compound  symmetry  method  theoretical bandgap energy [eV]  measured
Ag2Mo2O7  P21/c  r2SCAN+rVV10  1.58  Ag2Mo2O7 (P-1): band gap = 2.63 eV (diffuse reflectance)
SrZn₂O₃  Immm  HSE06  2.99  -
Ta2Co  I4/mcm  r2SCAN+rVV10  0.00  band gap = 0 eV (C16, a metal, no gap)
LiPH₂Se₂  C2/m  HSE06  2.51  -
KNa7Be4I16  Pm  HSE06  4.37  -
Cs₂BIBr₆  C2/c  r2SCAN+rVV10  2.81  -
KMg₄As₃  P4/mmm  r²SCAN  1.39  -
La₂MgO₄  P4₂/ncm  HSE06  4.63  -
C₃HSe  Cmcm  r2SCAN+D4  1.71  -
NaCaBiSe₃  Cm  an optimally tuned hybrid with spin-orbit coupling  1.66  -
Ra₂SrBr₆  I4/mmm  TASK  7.07  -
Bi₂HgSe₂Cl₄  C2/m  PBEsol  2.14  -
NbVB4  Immm  r²SCAN  0.00  -
SrPb₂I₆  P-31m  an optimally tuned hybrid with spin-orbit coupling  3.35  -
NbOBrCl  C2  HSE06  1.79  -
LiB₂C₂  Pmm2  r²SCAN  0.00  -
AcNi₄Ge  P-6m2  r²SCAN  0.00  -
ternary skutterudite Rh₂Ge₃S₃  R-3  HSE06  1.13  -
LaLu2Ag  P4/mmm  r²SCAN  0.00  -
YAlC  Cmcm  r²SCAN  0.00  -
KNaTiO₃  I4mm  HSE06  3.59  -
Na₂(N₃)(OCN)  R3m  HSE06  5.11  -
Ba2SnBrF5  P4mm  DD-r2SCANH with spin-orbit coupling  7.06  -
KCaI₃  Cmcm  DD-r2SCANH with spin-orbit coupling  5.56  -